When CaK2Cl4 [C2/m, #12] is calculated with HSE06, the computed bandgap is 6.37 eV. When Pd2Cl5F3 [Cm, #8] is calculated with r2SCAN, the max. Γ phonon freq. (computed cell) is 622.9 cm^-1 and the energy of mixing ΔE_mix (reference states: PdF4 and PdCl4, both in space group I41md) is -2.675 meV per atom. When Si3C2 [Cm, #8] (+0.8% equibiaxial strain in (001)) is calculated with PBEsol (remark: without LO-TO splitting), the maximum zone-center phonon frequency (no LO-TO splitting) is 970 cm^-1. When AgBO2 [I-42d, #122] is calculated with PBEsol, the second-order elastic constant C33 is 269.6 GPa, the second-order elastic constant C44 is 94.17 GPa, the ν (Hill average) is 0.323, the isotropic aggregate V_P is 6.831 km/s, the shear sound speed (polycrystalline) is 3.493 km/s and the Debye temperature from elastic constants is 557.4 K. In the lab, ZrAs (P63/mmc) at ambient pressure shows a = 3.805 Å (powder X-ray diffraction). When TiP-type ZrAs [P63/mmc, #194] (under 2.5 GPa) is calculated with r2SCAN, the cell length a is 3.803 Å, the lattice constant c is 12.83 Å, the density ρ is 6.864 g/cm³, the average nearest-neighbor distance is 2.689 Å, the minimum first-shell coordination distance d_min of Zr is 2.658 Å and the longest center-to-vertex distance in the Zr coordination polyhedron is 2.783 Å. We ran PBEsol on TiVSi2 [Immm] (remark: without LO-TO splitting) and found that its maximum zone-center phonon frequency (no LO-TO splitting) is 402 cm^-1. Experimentally, SnZnCa (P63mc) has a volume of 23.86 Å³/atom (diffraction). We ran SCAN+rVV10 on SnZnCa [P4/nmm, #129] and found that its V/N is 24.1 A^3/atom. When ZnMgPtSb [F-43m] is calculated with r2SCAN+SOC, the formation enthalpy is -0.15 eV per atom.